DFT results

Task: estimate the r²SCAN+U result for MnO4S (space group I41/a).
Answer: volume 10.8 Å3/atom
When MnO4S (Cmcm) is measured, the volume is 12.09 Å³/atom (diffraction).

Q: What does DFT-PBE give for BGd3O3S3 (space group P-1)?
A: The largest local moment is 6.85 μB, the saturation magnetisation μ_0M_s is 0.00 T and the ferromagnetic stabilization energy relative to the lowest competing magnetic order is -3 meV per magnetic atom.

Task: estimate the DFT-r2SCAN result for Li5S10Ta3 (space group C2/m).
Answer: ΔEf -1.24 eV/atom

Task: estimate the DFT-PBEsol result for Cs7Ni2F11 (space group I4/mmm).
Answer: ΔEf -2.39 eV/atom